* tetragonal SrZn3Al [I4mm, No. 107]: PET-OMat-S (machine-learned potential) elastic constant C44 20.01 GPa, Poisson's ratio (Hill average) 0.336, longitudinal speed of sound in a polycrystal 3.686 km/s, transverse speed of sound in a polycrystal 1.833 km/s, elastic Debye temperature 221.4 K
* orthorhombic ordered KLiTe0.5Se0.5 [Pmc2_1, No. 26]: optPBE-vdW hole mass (harmonic mean over directions) 0.705 m_e, energy of mixing from KLiTe and KLiSe in the Pnma structure 13.40 meV/atom
* orthorhombic BeZnS2 [Pmc2_1, No. 26]: PBEsol (remark: without LO-TO splitting) top optical phonon 582 cm-1
* tetragonal ordered CdSe0.125Te0.875 [P-42m, No. 111]: PET-MAD-S 1.6 (machine-learned potential) shear modulus (Hill average) 12.43 GPa, Young's modulus (Hill average) 33.68 GPa, elastic constant C11 47.91 GPa, elastic constant C12 33.95 GPa, elastic constant C13 33.95 GPa, elastic constant C33 48.74 GPa
* monoclinic BiO2 [C2/c, No. 15], +1% uniaxial strain along [001]: HSE06 volume 15.0 Å³/atom; vs experiment: unstrained BiO2 (C2/c): volume 13.98 Å³/atom (diffraction)
* monoclinic BeCdSn2Sb3As [Cm, No. 8]: r²SCAN mean distance from As to its nearest neighbour 2.264 Å, mean distance from Sb to its nearest neighbour 2.465 Å
* rhombohedral ordered Na0.5Cs0.5CaCl3 [R3, No. 146]: SCAN (remark: doubtful: it includes the strain energy of another functional's geometry) energy of formation -2.51 eV/atom
* enargite Cu3AsS4, +1% biaxial strain in the (100) plane: PBEsol lowest optical phonon at the zone centre (negative if imaginary) 62.39 cm⁻¹
* trigonal ordered Si0.5Ge0.5 [P3m1, No. 156], at 1.5 GPa: PET-OMAD-S (machine-learned potential) lowest optical phonon at the zone centre (negative if imaginary) 53.35 cm⁻¹
* monoclinic Ta2Nb3VAsP5 [Cm, No. 8]: vdW-DF3-opt2 (remark: doubtful: it includes the strain energy of another functional's geometry) energy of formation -0.91 eV/atom
* SnSiO4 [I-4], -1.2% uniaxial strain along [100]: PBEsol volume 17.6 Å³/atom
* CuAu-ordered AlGaN2 [P-4m2]: r²SCAN mean lattice thermal conductivity at 300 K 150.2 W/(m K), lattice thermal conductivity across the c axis at 300 K 164.2 W/(m K), mean lattice thermal conductivity at 300 K with a single isotope of each element 160.8 W/(m K)
* tetragonal ordered Mg0.2Zn0.8S0.2Te0.8 [I-4, No. 82]: r²SCAN (remark: without LO-TO splitting) top optical phonon 278 cm-1
* Hg2Cd3S3Te2 [R3m]: PET-OMat-S (machine-learned potential) shear modulus (Hill average) 13.14 GPa, Young's modulus (Hill average) 35.73 GPa, elastic constant C11 64.41 GPa, elastic constant C12 31.37 GPa, elastic constant C13 29.55 GPa, elastic constant C33 72.62 GPa
* damiaoite (PtIn2), +2.25% uniaxial strain along [110]: WC calculated band gap 0.00 eV
* BaAl2O4 [Ama2], +1% biaxial strain in the (001) plane: AM05 energy relative to the unstrained cell 1.676 meV/atom, mean in-plane stress, positive in tension 1.766 GPa
* cubic Cu3In [Pm-3m, No. 221]: r²SCAN energy of formation 0.03 eV/atom
* orthorhombic HfRhCuSi2 [F222, No. 22]: PBEsol density of states within about 0.4 eV of the Fermi level 0.435 states/eV per atom, highest zone-centre vibration of the computed cell 533.3 cm⁻¹
* tetragonal AlRu2B2 [P4/mbm, No. 127]: vdW-DF3-opt2 volume 10.3 Å³/atom
* tetragonal LaAuGa6 [P4/mmm, No. 123], at 10 GPa: HSE06 (remark: without LO-TO splitting) top optical phonon 295 cm-1
* trigonal In4N2PSb [P3m1, No. 156], -3% biaxial strain in the (0001) plane, other dimensions held: HSEsol mean in-plane stress, positive in tension -6.218 GPa
* rhombohedral ordered Mg0.4Zn0.6Se0.8Te0.2 [R3m, No. 160]: LDA volume 24.5 Å³/atom
* 2H-Si, -1.5% biaxial strain in the (10-10) plane: r²SCAN lowest optical phonon at the zone centre (negative if imaginary) 100.0 cm⁻¹, mean lattice thermal conductivity at 300 K 131.1 W/(m K), lattice thermal conductivity across the c axis at 300 K 136.3 W/(m K), lattice thermal conductivity along the c axis at 300 K 120.5 W/(m K), mean lattice thermal conductivity at 300 K with a single isotope of each element 138.4 W/(m K); vs experiment: unstrained Si (Fd-3m): thermal conductivity 145 W/(m K); unstrained Si (diamond cubic, Fd-3m): thermal conductivity 150 W/(m K) (300 K)
* tetragonal MgNi2Si2 [I4/mmm, No. 139]: SCAN (remark: doubtful: it includes the strain energy of another functional's geometry) energy of formation -0.41 eV/atom
* Hf4InGeN2 [P-6m2], on the lattice of Hf4InSnN2: PBEsol+SOC calculated band gap 0.00 eV
* rhombohedral MgTe [R3m, No. 160], +1% biaxial strain in the (0001) plane, other dimensions held: r2SCAN0 (remark: doubtful: the k-mesh, or the interpolation on it, may be too coarse) calculated band gap 4.12 eV; vs experiment: unstrained MgTe (phase not stated): band gap 3.5 eV (approximate value)
* MgZnO2 [I41/amd], -2.25% biaxial strain in the (001) plane: PBEsol on HSE06 bands + SOC electron mobility at 300 K (mean over directions) 184.2 cm²/(V s), electron mobility at 300 K (in the strained plane, on average) 200.0 cm²/(V s), electron mobility at 300 K (normal to the strained plane) 152.5 cm²/(V s)
* Rh2Ge [P-62m]: r²SCAN volume 14.3 Å³/atom; vs experiment: Rh2Ge (Pnma): volume 13.73 Å³/atom (diffraction)
* MgTlBiCl6 [P312], +2.4% biaxial strain in the (11-20) plane: HSE06 calculated band gap 4.62 eV
* orthorhombic FePd2Pt [Fmmm, No. 69]: optB86b-vdW net moment 1.02 μB/atom
* orthorhombic Ti4ZnPd [Cmmm, No. 65]: HSE06 energy of formation -0.35 eV/atom
* delafossite PdCoO2, +1.2% shear strain between [11-20] and [0001]: r²SCAN mean distance to the nearest neighbour 1.918 Å, shortest distance from Co to its first shell of neighbours 1.891 Å, longest distance from Co to its first shell of neighbours 1.894 Å